Computed values

At the HSEsol level, Na2SiO3 (Cmc21) shows a calculated energy band gap of 5.72 eV.
According to vdW-DF-cx, AlB2-type TaB2 (P6/mmm, No. 191) has a unit cell dimension a of 3.095 Å and a lattice parameter c of 3.301 Å. As measured, it has a = 3.06, c = 3.293 Å (diffraction).
At the r2SCAN+D4 level, ErFeO3 orthoferrite shows a unit cell dimension a of 5.565 Å, a b-axis lattice constant of 7.538 Å and a lattice parameter c of 5.201 Å. In the lab, ErFeO3 (Pnma) shows a = 5.582, b = 7.591, c = 5.263 Å (diffraction, on the paper's own axes).
At the PBEsol level, Co3Sn2S2 (R-3m, No. 166) shows a unit cell dimension a of 5.294 Å and a lattice parameter c of 12.970 Å. Experiment gives Co3Sn2S2 (R-3m) a = 5.368, c = 13.183 Å (shandite, single crystal, hexagonal setting, diffraction).